[hybrid DFT (HSE06)] PbSe₂ (lead diselenide) in Pnnm, #58: cell volume per atom = 32.2 Å³ per atom
[DFT (PBEsol)] CoPdMnNi in P3m1, 3 + 3 superlattice (remark: doubtful): cell volume per atom = 11.6 Å³ per atom
[rSCAN] cubic perovskite yttrium orthoaluminate: cell volume per atom = 9.9 Å³ per atom [observed: YAlO3 (P63/mmc): volume = 12.34 Å³/atom (diffraction)]
[MACE-MPA-0 (machine-learned potential)] Sr₂CaMgCd₂Sb₂As₂ in Cm, #8: cell volume per atom = 28.2 Å³ per atom
[PET-OMat-S (machine-learned potential)] Ag2Sb2TeSe in P21/c, 2 + 2 superlattice: cell volume per atom = 32.0 Å³ per atom
[DFT (PBEsol)] TiCo in Pm3̄m, #221: cell volume per atom = 12.7 Å³ per atom
[DFT (PBEsol)] YPtPdIn in P6₃mc, #186: cell volume per atom = 19.7 Å³ per atom
[DFT (r2SCAN)] BaSrCu₆Si₂ in P4̄m2, #115, 1/1 superlattice: cell volume per atom = 18.3 Å³ per atom
[PBEsol+D3] Cd₂MgSe₂Te in Imm2, #44: cell volume per atom = 28.6 Å³ per atom
[optB88-vdW] Rb₂Zn₂AsP in P6̄m2, #187, 1/1 superlattice: cell volume per atom = 27.9 Å³ per atom
[DFT (r2SCAN)] Ba₂SrBi₂ in P3̄m1, #164: cell volume per atom = 45.0 Å³ per atom
[rev-vdW-DF2] ZrVTe4 in P-3m1, 2 + 2 superlattice: cell volume per atom = 27.2 Å³ per atom
[DFT (PBEsol)] Pb₂CdSnS₄ in P2/m, #10: cell volume per atom = 23.6 Å³ per atom
[DFT (PBEsol)] CoAlSi in P4/nmm, #129: cell volume per atom = 13.0 Å³ per atom
[DFT (r2SCAN)] Gd₄BiSbO₄ in Pmmn, #59, 2/2 superlattice: cell volume per atom = 20.5 Å³ per atom
[optB88-vdW] Rb₂Pt₃Se₂S₂ in Cmmm, #65, 2/2 superlattice: cell volume per atom = 25.8 Å³ per atom
[HSE03] Ti₃Pb in Pm3̄n, #223 (remark: doubtful: the cells may be in different spin or electronic states, so their differences needn't come from the stated change): cell volume per atom = 18.7 Å³ per atom
[GFN1-xTB (tight binding)] Nb₂Se₃ in P2₁/m, #11: cell volume per atom = 18.1 Å³ per atom [observed: volume = 20.02 Å³/atom (diffraction)]
[DFT (PBEsol)] TiAg in Pmma, #51: cell volume per atom = 16.3 Å³ per atom [observed: TiAg (P4/mmm): volume = 17.17 Å³/atom (diffraction)]
[hybrid DFT (HSE06)] Zr₂V₃W in R3̄m, #166: cell volume per atom = 16.8 Å³ per atom
[DFT (PBEsol)] Co₄Al₄GaGe in P3̄m1, #164, 1/1 superlattice: cell volume per atom = 13.4 Å³ per atom
[PET-MAD-S 1.6+D3(BJ) (machine-learned potential)] RbBrF in I4/mmm: cell volume per atom = 26.1 Å³ per atom
[MS-B86bl] HfRuGe in P6̄m2, #187: cell volume per atom = 16.4 Å³ per atom
[DFT (r2SCAN)] K4Sn4As2SbP in Cm: cell volume per atom = 32.4 Å³ per atom
[DFT (PBEsol)] NbRuCo in P63/mmc: cell volume per atom = 13.4 Å³ per atom
[SevenNet-0+D3(BJ) (machine-learned potential)] WMoAsPBr₂ in P3m1, #156, 1/1 superlattice (remark: doubtful: it relaxed to a cell whose proportions differ from the given one's by over 8%): cell volume per atom = 20.6 Å³ per atom
[DFT (PBEsol)] Ru3As2 in P-3m1: cell volume per atom = 15.0 Å³ per atom
[r2SCAN+D3(BJ)] HfZrSn₂S₈ in P2₁/m, #11, 2/2 superlattice: cell volume per atom = 22.9 Å³ per atom
[MACE-MPA-0 (machine-learned potential)] Li₂TaNbO₄ in P3̄m1, #164, 2/2 superlattice: cell volume per atom = 10.0 Å³ per atom
[DFT (r2SCAN)] rock-salt zinc selenide: cell volume per atom = 18.8 Å³ per atom [observed: ZnSe (F-43m): volume = 22.55 Å³/atom (diffraction)]
[MACE-MPA-0 (machine-learned potential)] MoAs₂ (molybdenum diarsenide) in C2/m, #12: cell volume per atom = 17.1 Å³ per atom [observed: MoAs2 (C2): volume = 16.77 Å³/atom (diffraction)]
[SevenNet-l3i5 (machine-learned potential)] CrHfCN in I4̄m2, #119, 1/1 superlattice: cell volume per atom = 10.6 Å³ per atom